DFT results

Ge1 Sn1 (Fmmm) by LDA -> volume 22.5 Å³ per atom
Ge2 Si1 Sn1 (R3m), (11-20) surface, 4.1 Å film, hydrogen-capped by PBE+D3(BJ) -> ionization potential 4.86 eV
Cr1 N3 Ti2 (Immm), (010) surface, 8.4 Å film by PBE -> surface energy 1.06 J/m²
disilicon carbide (Si2C) (Pm) by GFN1-xTB (tight binding) -> volume 14.3 Å³ per atom
Ga6AsP3Sb2 (P1) by PBEsol -> density 4.984 g/cm³, mean distance to the nearest neighbour 2.407 Å, lattice constant a 6.968 Å, lattice constant b 6.969 Å, lattice constant c 6.971 Å, mean distance from As to its 4 nearest neighbours 2.456 Å
fluorite-type PtGa2 (Fm-3m) by PBE (remark: doubtful) -> density of states within about 0.4 eV of the Fermi level 0.348 states/eV per atom
Pb2 S1 Se1 (P4/nmm), (100) surface, 4.2 Å film by HSE06@PBE -> calculated smallest direct gap 2.384 eV [expt.: bulk PbS0.5Se0.5 (alloy, Fm-3m): band gap 0.33 eV (300 K)]
In3 Na1 P4 Sr1 (P-43m), Mg_Na defect, 1 in 4 by PBE -> substitution energy -0.91 eV
InAlS3 (Cm), sheet, 1 layer by HSE06 (remark: doubtful) -> ionization potential 7.10 eV
Ti4CN (Cmmm), (100) surface, 14.1 Å film by PBEsol -> calculated band gap 0.00 eV
Ga2 Ge1 Mg1 N4 (I-4), Si_Ga defect (site 2 of 2), 1 in 10 by PBEsol -> substitution energy -0.31 eV
Ni2 Pt1 Si1 Ti2 (P21/m) by PBE -> density 8.588 g/cm³, mean distance to the nearest neighbour 2.439 Å, lattice constant a 6.307 Å, lattice constant b 3.537 Å, lattice constant c 7.601 Å, β of the conventional cell 95.76 °
In3 La1 (Pm-3m), (111) surface, 8.2 Å film by PBEsol -> surface energy 0.87 J/m²
Ge3 Li4 O10 Si1 (P1) by LDA -> energy of mixing from Li2Si2O5 and Li2Ge2O5 in the Ccc2 structure 2.851 meV/atom
As1 Ga5 N2 P2 (R3m), (11-20) surface, 5.4 Å film by PBE -> calculated band gap 0.75 eV
Ga2 In1 P3 (Imm2), (010) surface, 11.8 Å film by HSE06@PBE -> ionization potential 5.70 eV